Hf₁₂Te₃S (P1, no. 1) was studied in SevenNet-l3i5 (machine-learned potential), where its V/N equals 21.4 Å3/atom.

Within r2SCAN+rVV10, NiPt₂Ti₃Ge₃ (Imm2, no. 44) is found to have a V/N of 16.5 Å3/atom.

NiCo₃Fe₁₂ (Pm3̄m, no. 221) was studied in r2SCAN, where its V/N equals 11.5 Å3/atom.

Ga₅AlAg₁₂ (P6̄2m, no. 189) was studied in PET-OMat-S (machine-learned potential), where its V/N equals 17.3 Å3/atom.

IrBr₃ (C2/m, no. 12) was studied in rev-vdW-DF2, where its V/N equals 26.8 Å3/atom. Experimentally, it has a volume of 25.96 Å³/atom (diffraction).

Y6Cu6In2Ge (C2/m) was studied in r2SCAN, where its V/N equals 20.8 Å3/atom.

Within SevenNet-0 (machine-learned potential), TiAlO3 (Pnma) is found to have a V/N of 9.2 Å3/atom.

Within r2SCAN, Hf2Nb2Zn (I4/mmm) is found to have a V/N of 18.7 Å3/atom.

NiAs-type AlAs was studied in rSCAN, where its V/N equals 18.0 Å3/atom. Experimentally, AlAs (F-43m) has a volume of 22.67 Å³/atom (diffraction).

Within MACE-MPA-0 (machine-learned potential), PuOCl (P4/nmm, no. 129) is found to have a V/N of 18.2 Å3/atom. In the lab, it shows a volume of 18.22 Å³/atom (diffraction).

Within PBEsol, ZnSr₄ (I4/m, no. 87) is found to have a V/N of 41.6 Å3/atom.

Within LDA, Al2Si2O7 (C2/m) is found to have a V/N of 9.5 Å3/atom.

Cu4C4N4TeSeS2 (Cm) was studied in HSE06, where its V/N equals 20.1 Å3/atom.

Mg2TiSiN4 (Pmn21) was studied in r2SCAN, where its V/N equals 11.5 Å3/atom.

Within HSE06, PtCs₂F₄Cl₂ (I4/mmm, no. 139) is found to have a V/N of 24.4 Å3/atom.

Within PBEsol+D3(BJ), K₂SBr₅Cl (I4mm, no. 107) is found to have a V/N of 26.8 Å3/atom.